{"formula": "NaO", "sg": "P6₃/mmc, hexagonal", "xc": "DFT-r2SCAN", "volume [Å³ per atom]": 12.2, "measured": "NaO (P-62m): volume 12.40 Å³/atom (diffraction)"}
{"formula": "Al₂FeCrMg₂O₈", "sg": "Imm2, orthorhombic", "xc": "DFT-r2SCAN", "remark": "not the ground state", "volume [Å³ per atom]": 9.9}
{"formula": "CrRu2", "sg": "Pnma", "xc": "PET-OMat-S (machine-learned potential)", "volume [Å³ per atom]": 13.3}
{"formula": "Ni₂LaBaAs₂", "sg": "P3̄m1, trigonal", "xc": "DFT-r2SCAN", "volume [Å³ per atom]": 22.2}